Calculated properties

crystal	symmetry	case	method	mean atomic volume [Å³/atom]	lab value
Ag2CaP2Sr	P-3m1	-	GGA-PBEsol	21	-
TiZnMg2	P4/mmm	-	GGA-PBEsol	18	-
NiPt2Ta	I4/mmm	-	BEEF-vdW	15	-
Zr2GaC	R3m	-	SevenNet-0 (machine-learned potential)	17	-
GaPuSn	P6/mmm	1 + 1 superlattice	r²SCAN	23	-
CsRbBr2Cl4	P-3m1	3 + 3 superlattice	SevenNet-l3i5 (machine-learned potential)	35	-
Ag2Mg3Sr	P6/mmm	-	PET-OMat-S (machine-learned potential)	25	-
tetragonal CaSi2	-	-	PET-OMat-S (machine-learned potential)	21	CaSi2 (P-3m1): volume = 22.25 Å³/atom (diffraction)
rock salt NZr	-	-	MS2	12	volume = 11.99 Å³/atom (diffraction)
cubic AlLaO3	-	-	HSE	11	volume = 11.08 Å³/atom (diffraction)
AuLiPd	Imma	1 + 1 superlattice	BLYP	19	-
GeSi	P21	2 + 2 superlattice	HSE	19	-
IrNiP2Ta2	Pmn21	2 + 2 superlattice	GGA-PBEsol	13	-
CuNi	P-3m1	4 + 4 superlattice	EAM (force field)	11	-
Y2Ag2SiGe	P-6m2	1 + 1 superlattice	PET-MAD-S 1.6 (machine-learned potential)	21	-
CdN2Y6Zn	Pmma	2 + 2 superlattice	GGA-PBEsol	21	-